We ran r2SCAN on a (010)-oriented surface of WMoSi4 (Cmmm, no. 65) (11.7 Å film) and found that its work function is 4.56 eV.
When the (010) surface of InSe (Pnnm) (16.7 Å film) is calculated with LDA, the work function is 4.41 eV. In the lab, InSe (R3m) shows a work function of 4.5 eV ((001) face, XPS secondary-electron cutoff).
When a (001)-oriented surface of CaC2-type LaC2 (9.8 Å film) is calculated with LDA, the work function is 4.44 eV.
When a thin (001)-oriented layer of AgCuSn (about 13 Å thick, with In for the outermost Sn) is calculated with r2SCAN, the work function is 4.35 eV.
When a (111)-oriented surface of Ag (4.8 Å film) is calculated with PBEsol, the work function is 4.68 eV. In experiments on the (111) surface of Ag (Fm-3m), the work function is 4.56 eV ((111) face).
When the (11-20) surface of PtNi2Cu2Al5 (P3m1) (4.0 Å film) is calculated with LDA, the work function is 4.74 eV.
When a (110)-oriented surface of AuAgIn (F-43m, no. 216) (11.3 Å film) is calculated with PBE+D4, the work function is 4.26 eV.
When a (010)-oriented surface of Ag2Ni3Sn2 (Cm, no. 8) (10.0 Å film) is calculated with LDA, the work function is 4.77 eV.
When the (10-10) surface of MoCrC2 (P-3m1) (4.9 Å film) is calculated with r2SCAN (remark: doubtful), the work function is 4.51 eV.
We ran rev-vdW-DF2 on a 2D sheet of GeIn2Te4 (R3m, no. 160) (1 layer) (remark: doubtful) and found that its work function is 5.32 eV.
We ran PBE on a (100)-oriented surface of MnP-type PtSi (8.5 Å film) and found that its work function is 4.90 eV. As measured, PtSi (Pnma) has a work function of 5.4 eV (approximate mid-value of reported values).
We ran r2SCAN on a (11-20)-oriented surface of HfZrCO (R3m, no. 160) (9.7 Å film) and found that its work function is 3.02 eV.